Calculated properties

We ran PBE on the (11-20) surface of AuZn (space group P63/mmc) (8.1 Å film) and found that its surface energy is 0.58 J/m2. When the (11-20) surface of Al1 Ga1 P1 Sb1 (space group R3m) (6.2 Å thick layer) is calculated with LDA (remark: doubtful: it includes the strain energy of another functional's geometry), the surface energy is 0.82 J/m2. When an Al dopant on a Ge site (AlGe) (site 1 of 2) in Ge1 N4 Si1 Sn1 (space group Pm) (sublattice concentration 1/4) is calculated with PBE (remark: doubtful: the moment doesn't fit the electron count, so bands are partly filled on this k-mesh), the calculated widest gap near the Fermi level is 1.476 eV and the calculated gap between filled and empty levels is 0.000 eV. When Cd8S4TeSe3 (space group P3m1) is calculated with PET-OMAD-S (machine-learned potential), the elastic Debye temperature is 187.3 K. We ran PET-OMat-S (machine-learned potential) on Ca1 Ge2 Pd2 (space group I4/mmm) and found that its energy of formation is -0.71 eV/atom. When the (0001) surface of α-Ti (15.8 Å thick layer) is calculated with LDA, the mean distance to the nearest neighbour is 2.732 Å, the distance between the film's outermost nuclei is 13.39 Å and the shortest distance between two atoms is 2.683 Å. We ran MACE-MPA-0 (machine-learned potential) on the (100) surface of theta-Al<sub>2</sub>O<sub>3</sub> (11.6 Å thick layer) and found that its surface energy is 0.63 J/m2. When Al2O3 (phase not stated) is measured, the mean surface energy is 0.905 J/m² (face). We ran HSE06@PBE on a nanosheet of S3 Se5 Sn4 (space group Cm) (1 monolayer) (remark: doubtful) and found that its electron affinity is 5.07 eV. When the (110) surface of Al2 Co1 Ru1 (space group P4/mmm) (4.1 Å thick layer) is calculated with LDA (remark: doubtful), the work function is 4.92 eV. When a neutral S vacancy (site 1 of 2) in Cd3S2Se (space group P3m1) (54-atom cell, from the pure elements) is calculated with r2SCAN, the defect formation energy is 3.26 eV. We ran LDA on a (110) film of GaCo (about 12 Å thick, with Hf for the outermost Ga) and found that its density of states within about 0.2 eV of the Fermi level is 0.643 states/eV per atom and its largest spin moment on one atom is 0.000 μB. When O1 Rb1 (space group Immm) is calculated with PBEsol, the lattice constant a is 4.166 Å, the lattice constant b is 5.931 Å, the lattice constant c is 7.020 Å, the density is 3.885 g/cm³, the mean distance to the nearest neighbour is 2.148 Å and the mean distance from Rb to its 6 nearest neighbours is 2.815 Å. As measured, it has a = 4.201 Å (experimental cell quoted from Crystal Structures 1, on the paper's own axes) and a density of 3.8 g/cm³. We ran PBE+D3(BJ) on Cl substituting for S (site 3 of 3) in HfZrS3Se (space group Pm) (1 in 12) (remark: doubtful) and found that its net spin moment of the cell is 0.021 μB and its largest spin moment on one atom is 0.002 μB. When Be4 La2 O10 Sc1 Y1 (space group P1) is calculated with revTPSS (remark: doubtful), the hole mass (harmonic mean over directions) is 1.348 m_e. We ran r2SCAN on the (001) surface of monoclinic CuF2 (space group P21/c) (9.4 Å film) and found that its work function is 7.53 eV. When the (001) surface of B11 TiCu (17.8 Å thick layer) is calculated with EAM (force field), the surface energy is 1.81 J/m2. When the (11-20) surface of Sn2SiGe3 (space group P3m1) (8.4 Å film, hydrogen-capped) is calculated with PBEsol, the ionization energy is 4.52 eV. When As2 Ba1 O1 Ti2 (space group P4/mmm) is calculated with PBE, the density of states within about 0.4 eV of the Fermi level is 0.606 states/eV per atom. We ran PBE+D3(BJ) on a sheet of MoSeTe (space group R3m) (4 layers) (remark: doubtful) and found that its work function is 3.41 eV. We ran MACE-MPA-0 (machine-learned potential) on O12 Se4 Sn1 Ti1 (space group P-1) and found that its shear modulus (Hill average) is 18.75 GPa, its Young's modulus (Hill average) is 48.04 GPa, its highest zone-centre vibration of the computed cell is 816.6 cm⁻¹ and its energy of mixing from TiSe2O6 and SnSe2O6 in the P21/c structure is 0.468 meV/atom. When a neutral vacant Y site (VY) in C14 Mg<sub>2</sub>Y (supercell size: 36 atoms, chemical potential limit: Y-rich) is calculated with optB88-vdW (remark: doubtful: it includes the strain energy of another functional's geometry), the defect formation energy is 1.74 eV. We ran PBEsol on the (110) surface of rock-salt NaCl (space group Fm-3m) (15.8 Å thick layer) and found that its calculated smallest direct gap is 4.371 eV. Experiment gives bulk NaCl (rocksalt, Fm-3m) a band gap of 8.4 eV (80 K, direct, Γ15(3/2)-Γ1 interband threshold, optical absorption). We ran PBE on the (001) surface of r-TiAl<sub>2</sub> (6.0 Å thick layer) and found that its surface energy is 1.68 J/m2. When the (111) surface of Tl2SnCl6 (space group Fm-3m) (11.9 Å film) is calculated with HSE06@PBE, the calculated band gap is 3.81 eV. We ran HSE06@PBE on the (100) surface of Ba1 Cd1 F1 Sb1 (space group P4/nmm) (7.0 Å thick layer) and found that its electron affinity is 2.60 eV. When the (11-20) surface of α-LiGaO<sub>2</sub> (8.7 Å thick layer) is calculated with HSE06@PBE, the calculated band gap is 4.29 eV. In experiments on bulk LiGaO2 (orthorhombic, Pna21), the band gap is 5.6 eV. When In2SbBi (space group R3m) is calculated with LAK, the calculated band gap is 0.00 eV. We ran PBE on a Mo dopant on a Nb site (MoNb) in C2 Nb1 Si1 Ta2 (space group I4mm) (sublattice concentration 1/5) and found that its density of states within about 0.4 eV of the Fermi level is 0.365 states/eV per atom. We ran PET-OMat-S (machine-learned potential) on a neutral Al antisite on the In site (AlIn) in Al1 As1 In1 Sb1 (space group R3m) (28-atom supercell, referenced to the pure elements) and found that its defect formation energy is -0.24 eV. When a neutral vacant B site (VB) in B2 Mg1 O6 Ti1 (space group R-3) (40-atom simulation cell) is calculated with PBEsol, the mean outward shift of the defect site's first shell of neighbours is 0.280 Å and the largest shift of a host atom is 0.281 Å. When Li1 Na1 O6 Ta2 (space group R3) is calculated with MACE-MPA-0 (machine-learned potential), the elastic constant C44 is 65.38 GPa, the highest zone-centre vibration of the computed cell is 916.8 cm⁻¹, the Poisson's ratio (Hill average) is 0.222, the longitudinal speed of sound in a polycrystal is 5.347 km/s, the transverse speed of sound in a polycrystal is 3.197 km/s and the elastic Debye temperature is 463.8 K. We ran r²SCAN0+D4 on Li2FCl (space group P3m1) and found that its calculated smallest direct gap is 7.677 eV.